Simulation summary

DFT (LDA) gives 3R-molybdenum diselenide (remark: doubtful: it includes the strain energy of another functional's geometry) a ΔH_f of -0.72 eV atom⁻¹. In experiments on MoSe2 (P63/mmc), the formation enthalpy is -234.2 kJ/mol, or -0.8091 eV/atom (powder, 298.15 K, fluorine-combustion calorimetry). PBE+D3 gives InOCl (Pmmn) a calculated direct band gap of 2.600 eV.